Calculated properties

| crystal | symmetry | case | theory | remark | result | measured |
|---|---|---|---|---|---|---|
| α-Rb$_{2}$Te | Pnma | - | GGA-PBEsol | - | mass density 3.689 g/cm³; mean nearest-neighbour distance 3.596 Å; a 8.965 Å; unit-cell edge length b 5.492 Å; unit-cell parameter c 10.92 Å; mean first-shell distance at the Rb site 4.116 Å | Rb2Te (phase not stated): density 3.62 g/cm³ (pycnometric) |
| trigonal Ga$_{3}$P$_{2}$As | P3m1 | - | GGA-PBEsol | doubtful | static ε$_{r}$ 13.7 | - |
| rhombohedral Al$_{4}$Ga$_{3}$P$_{7}$ | R3m | R3m order with 29% unlike pairs | revPBE+D3(BJ) | doubtful: it includes the strain energy of another functional's geometry | energy difference ΔE with respect to the R3m arrangement having 43% dissimilar-atom pairs -0.578 meV atom⁻¹ | - |
| cubic Fe | Im$\bar{3}$m | spins ferromagnetic | rSCAN | - | magnetic moment per atom 2.58 μB per atom | Fe (bcc, Im-3m): saturation moment per atom 2.2 μB |